Within PBEsol, ordered Cd0.5Hg0.5S [P3m1] (-1% uniaxial strain along [0001]) is found to have a lowest ω_opt(Γ) (< 0 if imaginary) of 31.92 1/cm.

KLaTi2O6 [I-42m] was studied in r²SCAN (remark: doubtful: it includes the strain energy of another functional's geometry), where its formation energy from the elements equals -3.35 eV/atom.

ZrTaN2 [P-6m2] (-2.25% uniaxial strain along [11-20]) was studied in LDA, where its DOS near EF (about ±0.2 eV) equals 0.327 states/eV per atom, its average band velocity magnitude at EF equals 4.723 10⁵ m/s, its ΔE vs. the undeformed cell equals 8.639 meV atom⁻¹ and its uniaxial stress σ (positive in tension) equals -11.54 GPa.

Within MACE-MPA-0 (machine-learned potential), In1 Na1 O1 [P4/mmm] is found to have a bulk elastic modulus of 61 GPa.

Within PBEsol, Cl1 I2 K3 [P-3m1] is found to have a static dielectric constant of 5.6.

O6 Sn1 Sr2 Ta1 [P4/mmm] was studied in LDA, where its DOS near EF (about ±0.2 eV) equals 0.390 states/eV per atom.

Within rSCAN, Au2CuSn [C2/m] (at 0.5 GPa) is found to have a mean atomic volume of 17.9 A^3/atom.

Within PBE, ordered Mg0.5Zn0.5O [P4/mmm] (+2% biaxial strain in the (001) plane) is found to have a lowest ω_opt(Γ) (< 0 if imaginary) of 155.4 1/cm and an average electronic part of the relative permittivity of 4.374.

Within optB88-vdW, Re1 S1 Se1 [P6_3mc] is found to have a DOS near EF (about ±0.2 eV) of 0.934 states/eV per atom.

Al2 N6 Sc3 Y1 [C2] (-1% biaxial strain in the (001) plane) was studied in PBE, where its cell length a equals 5.478 angstrom, its b-axis lattice constant equals 9.290 angstrom, its lattice parameter c equals 5.538 angstrom, its mass per unit volume equals 4.558 g/cm3, its mean distance to the closest neighbouring atom equals 2.131 angstrom and its shortest bond length from N to its first coordination sphere equals 2.040 angstrom.

ordered WSe0.5Te1.5 [P3m1] (-1.6% biaxial strain in the (0001) plane) was studied in rev-vdW-DF2, where its mean atomic volume equals 23.7 A^3/atom.

Within PBEsol, C3 Ta2 Zr1 [C2/m] (+1.5% biaxial strain in the (001) plane) is found to have a largest Ta–ligand distance in the first coordination shell of 2.278 angstrom and an out-of-plane strain ε⊥ for the (001) orientation of -1.025 %.

A sheet of O6 Re1 W1 (on the lattice of WMoO6) was studied in PBEsol (remark: doubtful), where its DOS near EF (about ±0.2 eV) equals 0.248 states/eV per atom.

ordered SrHf0.5Zr0.5O3 [P2_1/c] (+2.4% biaxial strain in the (001) plane, other dimensions held) was studied in r²SCAN (remark: doubtful), where its directional harmonic mean hole mass ⟨1/mh*⟩⁻¹ equals 3.715 m_e.

Within MS2, ordered In0.5Ga0.5As0.5Sb0.5 [Pmm2] is found to have a computed band gap of 0.00 eV.

Measurements on Sb2S3 (Pnma) find a bulk modulus of 26.9 GPa (pressure-volume equation of state). Within LDA, Sb2S3 (diantimony trisulfide) [R-3m] is found to have a bulk elastic modulus of 49 GPa.

Within HSE06, Ba2 Nb1 O6 Sc1 [P4/mmm] (+2% uniaxial strain along [110]) is found to have a computed minimum direct energy gap of 1.790 eV.

Within r²SCAN, BaSnHfZrO6 [I-4] (remark: doubtful) is found to have a conduction-band effective mass of 0.48 m_e.

Within HSE06@PBE, a sheet of Sb2 Se1 Te2 (+1% biaxial strain in its plane) (remark: doubtful) is found to have a valence band maximum below the vacuum level of 5.29 eV.

Within PBEsol, N3 Sc2 Y1 [I4/mmm] (-0.8% biaxial strain in the (001) plane) is found to have an out-of-plane strain ε⊥ for the (001) orientation of 0.392 %.

As measured, unstrained PbSe (Fm-3m) has a volume of 28.71 Å³/atom (diffraction). Within PET-MAD-S 1.6 (machine-learned potential), rock-salt lead monoselenide (-2% biaxial strain in the (001) plane) is found to have a mean atomic volume of 28.6 A^3/atom.

Within PBEsol, fcc titanium is found to have a DOS near EF (about ±0.2 eV) of 1.644 states/eV per atom, an average band velocity magnitude at EF of 3.561 10⁵ m/s and a structural energy difference ΔE relative to the bcc phase of -46.94 meV atom⁻¹.

Co3 Fe1 Mn1 Pd3 [P2/m] (+3% biaxial strain in the (010) plane) was studied in PBEsol, where its magnetization M equals 1.56 μ_B/atom.

Within PBE+D3(BJ), ordered In0.5Ga0.5S [P-6m2] is found to have a conduction-band effective mass of 0.17 m_e.

N6 Ti5 Zr1 [C2/m] (+2.4% uniaxial strain along [100]) was studied in PBE, where its cell length a equals 16.22 angstrom, its b-axis lattice constant equals 3.031 angstrom, its lattice parameter c equals 5.277 angstrom, its mass per unit volume equals 5.644 g/cm3, its mean distance to the closest neighbouring atom equals 2.123 angstrom and its shortest bond length from N to its first coordination sphere equals 2.094 angstrom.

O6 Pb2 Sn1 Ti1 [Pmm2] (-1.5% biaxial strain in the (100) plane) was studied in MACE-MPA-0 (machine-learned potential), where its mean atomic volume equals 13.5 A^3/atom.

Within PET-OMat-S (machine-learned potential), O4 P1 V1 [Cmmm] (+2.4% biaxial strain in the (001) plane, other dimensions held) is found to have a ΔE vs. the undeformed cell of 15.99 meV atom⁻¹ and an average in-plane normal stress (+ tensile, − compressive) of 10.85 GPa.

Within PBEsol, Cl1 H1 Li2 O1 [Pnma] (-1.2% biaxial strain in the (001) plane) (remark: doubtful) is found to have a directional harmonic mean hole mass ⟨1/mh*⟩⁻¹ of 3.910 m_e.

Within PBE, Co2 Ni2 Pt1 Si3 [Pm] (on the lattice of Co2Ni2GeSi3) is found to have a mean distance to the closest neighbouring atom of 2.295 angstrom and an average Pt-site bond length (8 nearest neighbors) of 2.490 angstrom.

Within MACE-MPA-0 (machine-learned potential), ordered Ge1.5Si1.5N4 [R3] (remark: without LO-TO splitting) is found to have a highest-frequency Γ mode without LO–TO splitting of 877 1/cm.

Within LAK, TiVMoN3 [P3m1] (at 2 GPa) is found to have a DOS near EF (about ±0.2 eV) of 0.467 states/eV per atom.

Within SCAN, Al1 As2 Li1 Pb1 [Pmmm] is found to have a computed band gap of 0.00 eV.